H4LiY (I41/a, #88), (100)-oriented surface / r²SCAN / surface energy 0.67 J/m2
BN (Pm-3n) / r²SCAN / volume 15.1 Å³/atom [expt.: BN (F-43m): volume 5.91 Å³/atom (diffraction)]
Ca2In2Te3 (R-3m, #166) / a learned potential, on a structure that the potential relaxed and DFT didn't / volume by a learned potential, on a structure that it relaxed and DFT didn't 31.62 Å³ per atom / formation energy by a learned potential, on a structure that it relaxed and DFT didn't -1.154 eV per atom / energy above rivals by a learned potential, on a structure that it relaxed and DFT didn't 52 meV per atom
V2CH (R-3m, #166) / r²SCAN / phonon-limited resistivity at 300 K along the best direction in r2SCAN 16.25 μΩ cm / ratio of the highest to the lowest resistivity by direction in r2SCAN 1.34 / phonon-limited resistivity at 77 K by Ziman's formula in r2SCAN 1.21 μΩ cm / rise of the phonon-limited resistivity with temperature at 300 K in r2SCAN 0.462 % per K / Drude lifetime of the electrons at 300 K in r2SCAN 12.7 fs / plasma energy in r2SCAN 4.66 eV
HHfLuO3 (R3m, #160), (01-12)-oriented surface / r²SCAN / surface energy 0.94 J/m2
GaHfNbO6 (P21/c, #14) / HSE06 / formation energy -2.80 eV/atom
AgIn3Sb2Te2 (P-4m2, #115) / HSEsol / volume 33.4 Å³/atom
Bi3LaNb2O11PbTe (C2/m, #12), (012)-oriented surface / r²SCAN / work function 4.27 eV
Fe8Te10Tl5 (I4/m, #87) / r²SCAN / shear modulus 14 GPa / Young's modulus 36 GPa
MgZnGe2As4 (P2221) / r²SCAN / shear modulus 35 GPa / Young's modulus 89 GPa
Cs2CaH4 (I4/mmm), wavelength: 248, thickness: 2000, diameter: 50, bias: 3, gap: HSE06, bands: semilocal / HSE06, with r²SCAN's spin-orbit correction / calculated band gap in the photodiode 4.08 eV
KO6VW (Cc, #9) / HSEsol / calculated band gap 3.69 eV